DFT results

## CoF2 (P42/mnm), +0.8% (001) biaxial strain
SevenNet-l3i5 (machine-learned potential) results
lowest ω_opt(Γ) (< 0 if imaginary): 64.43 cm-1

## Sc3AlN4 (P-6m2)
DFT-PBEsol results
incompressibility: 176 GPa

## PdAu3Sn2 (C2/m), +1.5% (001) biaxial strain
DFT-PBE results
density of states N(E) averaged over approximately E_F ± 0.4 eV: 0.388 states/eV per atom
strain energy per atom: 1.452 meV/atom
mean in-plane stress σ_∥ (positive = tensile): 0.738 GPa

## Nb5MoC3N3 (P3m1)
DFT-PBE results
mean atomic volume: 10.9 Å3/atom

## In2GaAlN4 (Cm)
GFN1-xTB (tight binding) results
mean atomic volume: 14.9 Å3/atom

## Al3SbAs2 (P3m1), cell parameters taken from Ga3SbAs2
DFT-PBE results
hole eff. mass (directional harmonic avg.): 0.211 mₑ

## TiReS4 (P-6m2), at 1 GPa
rVV10 results
mean atomic volume: 18.6 Å3/atom

## CdS (P63mc), cell parameters taken from CdSe
DFT-PBEsol results
remark: without LO-TO splitting
top zone-centre optical mode: 245 cm-1
expt.: CdS (F-43m): highest zone-centre phonon = 246 cm⁻¹ (film, 4.1 nm, 100 K, in situ resonant Raman)

## sanmartinite (ZnWO4)
revPBE results
mean atomic volume: 11.7 Å3/atom
expt.: volume = 11.03 Å³/atom (diffraction)

## MgCu6Zn (P4/mmm), (110) biaxial strain, ε_∥ = +1.6%, ε_⊥ = 0
DFT-r2SCAN results
calculated band-gap energy: 0.00 eV

## Nb2AlN3 (P-6m2)
SevenNet-l3i5 (machine-learned potential) results
lowest ω_opt(Γ) (< 0 if imaginary): -79.97 cm-1

## Li4SnO4 (I4/m)
DFT-PBE results
average electron effective mass: 0.54 mₑ

## Cu4Mg4AsP3 (P-43m)
MACE-MPA-0 (machine-learned potential) results
incompressibility: 78 GPa

## SiGe (Ama2), +0.8% [100] uniaxial strain
DFT (LDA) results
calculated band-gap energy: 0.36 eV
expt.: Si0.5Ge0.5 (alloy, amorphous): optical gap = 1.45 eV (film, hydrogenated a-Si,Ge:H, about 50 at.% Ge, glow discharge, Tauc plot)

## Cu2O (Pn-3m), -1.2% (111) biaxial strain
revPBE+D3 results
strain energy per atom: -0.657 meV/atom
mean in-plane stress σ_∥ (positive = tensile): 0.450 GPa

## pyrochlore Y2Hf2O7 (Fd-3m), +1% uniaxial strain along [110], other dimensions held
DFT-PBE results
remark: doubtful: the differences between the cells may be largely numerical noise or rounding
average electron effective mass: 0.63 mₑ

## HfZrSi2 (Pmc21), +3.6% [001]/[010] shear strain
DFT-PBE results
calculated band-gap energy: 0.00 eV

## SnGeSi2O8 (C2), +0.8% [100] uniaxial strain
DFT (LDA) results
calculated band-gap energy: 3.33 eV

## YSeH (P-6m2), +0.5% (0001) biaxial strain
DFT (LDA) results
average electron effective mass: 0.26 mₑ

## SnZr2CGe2 (I-4m2), (001) biaxial strain, ε_∥ = -4.5%, ε_⊥ = 0
LAK results
density of states N(E) averaged over approximately E_F ± 0.2 eV: 0.376 states/eV per atom
strain energy per atom: 58.65 meV/atom
mean in-plane stress σ_∥ (positive = tensile): -9.049 GPa

## GeSi5C5Sn (P3m1), +2.4% (0001) biaxial strain
GFN1-xTB (tight binding) results
density of states N(E) averaged over approximately E_F ± 0.4 eV: 0.264 states/eV per atom

## AgNbO3 (Fd-3m)
DFT-PBE results
incompressibility: 119 GPa

## Pb2ZrTiO6 (P4mm), -1% [001] uniaxial strain
DFT-PBE results
ε_s: 92.3
expt.: PbZr0.5Ti0.5O3 (tetragonal perovskite, mainly c-axis oriented, slight rhombohedral content, P4mm): static permittivity = 250 (film, along c, 300 K, LCR meter)

## GaAlInP3 (Cm)
DFT-PBEsol results
hole eff. mass (directional harmonic avg.): 0.245 mₑ
energy measured from that of the P3m1 ordering with an unlike-pair fraction of 33%: -7.406 meV/atom

## MgO (Fm-3m)
r2SCAN+rVV10 results
calculated band-gap energy: 5.84 eV
expt.: band gap = 7.7 eV (rock salt)

## fluorite-type LaH2
DFT-PBEsol results
ΔH_f: -0.68 eV per atom
expt.: formation enthalpy = -48.3 kcal/mol (298 K)

## GeS (Pnma), on the lattice of GeSe
rev-vdW-DF2 results
calculated band-gap energy: 1.38 eV
expt.: unstrained GeS (Pnma): band gap = 1.8 eV (300 K)

## antiperovskite MgCo3C (Pm-3m)
DFT (LDA) results
density of states N(E) averaged over approximately E_F ± 0.2 eV: 0.761 states/eV per atom
near-E_F spin polarization: -49.16 %
maximum site-projected spin moment: 0.333 Bohr magnetons

## Sc2InGaO6 (R3), +1% (11-20) biaxial strain
DFT-PBEsol results
mean atomic volume: 11.4 Å3/atom

## ZrTiS4 (R-3m)
DFT-r2SCAN results
mean atomic volume: 18.1 Å3/atom

## Cu4O2SeS (P2), -2.25% (001) biaxial strain
DFT-PBEsol results
lattice constant a: 4.362 Å
lattice constant b: 4.349 Å
lattice parameter c: 5.815 Å
density ρ: 5.980 g/cm^3
mean nearest-neighbour (NN) spacing: 2.028 Å
shortest S nearest-neighbour distance: 2.267 Å

## Cd2NF (P-3m1)
r2SCAN+rVV10 results
calculated band-gap energy: 0.00 eV
expt.: Cd2NF (alloy, Fm-3m): optical gap = 2.48 eV (298 K, UV-vis diffuse reflectance)